Task: estimate the DFT (PBEsol) result for BaMnO3 [P-3m1, trigonal] (remark: not the ground state).
Answer: volume 12.2 Å³ per atom
Experimentally, BaMnO3 (P63/mmc) has a volume of 13.54 Å³/atom (diffraction).